Simulation summary

Bi1 In1 S1 Te2, atomically thin sheet; PW91; calculated bandgap energy: 0.62 eV
MgZrRuAl (space group F-43m); GGA-PBEsol; calculated bandgap energy: 0.00 eV
ordered W0.75Mo0.25S2 (space group Imm2), -1% biaxial strain in the (010) plane; r²SCAN; calculated bandgap energy: 0.97 eV [experimental value: W0.75Mo0.25S2 (alloy, P63/mmc): band gap = 2.27 eV (1 layer, 300 K, scanning tunnelling spectroscopy)]
lonsdaleite (C); GW (G₀W₀@PBE); calculated bandgap energy: 4.47 eV [experimental value: C (diamond, Fd-3m): band gap = 5.45 eV]
Al3 Ga3 In2 N8 (space group Pm), -1.5% biaxial strain in the (001) plane; GGA-PBEsol; calculated bandgap energy: 1.02 eV
Bi2 Ga1 O6 Sc1 (space group R3), -1% uniaxial strain along [0001]; B3LYP; calculated bandgap energy: 4.65 eV
As1 Mn2 P1 Se6, atomically thin sheet; HSE03; calculated bandgap energy: 0.00 eV
ordered Ge0.25Si0.75O2 (space group P2/m); GLLB-SC; calculated bandgap energy: 6.37 eV